At the RPBE level, zinc-blende ZnS(110) surface (5.8 Å thin film) shows an ionisation energy of 5.99 eV. Experimentally, it has an ionisation energy of 7.5 eV ((110) face, photoemission).
At the HSE06@PBE level, the (100) surface of HfO2 in Pca21 (10.4 Å film) shows a theoretical minimum vertical band gap of 5.998 eV. In the lab, bulk HfO2 (phase not stated) shows a smallest direct gap of 5.9 eV.
At the DFT-PBEsol level, a (111) film of CdLi (about 8 Å thick, with zinc in place of the outermost cadmium) shows a WF of 2.77 eV.
According to DFT-PBE, Sr-122(101) surface in I4/mmm (3.8 Å thin film) (remark: doubtful) has an electron affinity of 4.19 eV.
According to DFT (LDA), a sheet of MnBi2S2Te2 in R3m (1 layer) (remark: doubtful) has an ionisation energy of 4.66 eV.
At the WC level, substitutional Cl on the S site (Cl$_{\mathrm{S}}$) in SnCs$_{4}$S$_{4}$ in P$\bar{4}$3m (1-in-16 replacement) (remark: doubtful: it includes the strain energy of another functional's geometry) shows a substitution energy of -0.70 eV.
According to SevenNet-0 (machine-learned potential), substitutional Cd on the Y site (Cd$_{\mathrm{Y}}$) (site 3 of 4) in InYN$_{2}$ in Imm2 (1-in-8 replacement) has a substitution energy of 3.97 eV.
At the DFT-PBEsol level, In$_{2}$CTe in R3m (remark: without LO-TO splitting) shows a highest phonon wavenumber at q = 0 (without LO–TO splitting) of 501 cm⁻¹.
According to DFT-PBEsol, Al$_{2}$CuCo(110) surface in P4/mmm (10.1 Å thin film) has an average nearest-neighbour interatomic distance of 2.440 Å, a separation of the film's two opposite outermost atomic planes of 8.252 Å and a shortest interatomic contact of 2.357 Å.
At the DFT-r2SCAN level, FeCo(110) surface in Pm$\bar{3}$m (9.9 Å thin film) (remark: doubtful: it includes the strain energy of another functional's geometry) shows a surface energy γ of 2.65 J/m^2.
At the LAK level, WTa$_{2}$HfO$_{8}$ in P$\bar{1}$ shows an average DOS within approximately ±0.4 eV of the Fermi level of 0.450 states/eV per atom.
According to PET-OMat-S (machine-learned potential), NiPtGeSi(100) surface in P2$_{1}$ (14.6 Å thin film) has a surface energy γ of 0.69 J/m^2.
At the DFT (LDA) level, MoPt2-type Pt$_{2}$V(010) surface (7.6 Å thin film) shows a theoretical E$_{g}$ of 0.00 eV.
According to PBEsol+D3, a sheet of Janus SnSSe in P3m1 (2 layers) has a cleavage energy of 0.37 J/m^2.
At the DFT-r2SCAN level, ordered GaAs$_{0.6}$Sb$_{0.4}$ in Cm shows a length of lattice vector a of 7.183 Å, a b-axis length of 4.147 Å and a unit-cell parameter c of 17.07 Å.
At the SCAN level, Ga$_{3}$P$_{2}$As(100) surface in I$\bar{4}$m2 (5.8 Å thin film) (remark: doubtful: it includes the strain energy of another functional's geometry) shows a surface energy γ of 0.90 J/m^2.
According to DFT-r2SCAN, substitutional I on the Te site (I$_{\mathrm{Te}}$) in Hf$_{2}$S$_{2}$SeTe in P3m1 (1-in-4 replacement) has an average DOS within approximately ±0.4 eV of the Fermi level of 0.292 states/eV per atom.
According to BLYP, TaSi3C4 in P-43m (remark: doubtful: it includes the strain energy of another functional's geometry) has a formation enthalpy of 0.04 eV/atom.
According to DFT (LDA), a (100) film of TiHfGeSi$_{3}$ (about 9 Å thick, orientation given in the ordered crystal's axes, with platinum in place of the outermost germanium) has a theoretical E$_{g}$ of 0.00 eV.
At the WC level, ordered AlAs$_{0.75}$P$_{0.25}$ in P$\bar{4}$3m shows an electron band mass of 0.30 m0.
According to PBE+D3(BJ), the (11-20) surface of Al4N3P in P3m1 (8.2 Å film) has a theoretical minimum vertical band gap of 1.004 eV.
According to SCAN, GeFe2O4 in Fd-3m has a theoretical E$_{g}$ of 0.00 eV. Experiment gives it an optical gap of 2.3 eV (spinel, single crystal, approximate, optical absorption edge).
According to DFT-r2SCAN, substitutional Zn on the Al site (Zn$_{\mathrm{Al}}$) (site 2 of 2) in Al$_{2}$GaInO$_{6}$ in Cm (1-in-6 replacement) has a net μ$_{spin}$ per cell of 1 Bohr magnetons and a maximum local spin moment of 0.178 Bohr magnetons.
According to revTPSS, substitutional C on the N site (C$_{\mathrm{N}}$) (site 2 of 4) in Mg$_{2}$GeSiN$_{4}$ in Pc (1-in-16 replacement) has a net μ$_{spin}$ per cell of 1 Bohr magnetons and a maximum local spin moment of 0.332 Bohr magnetons.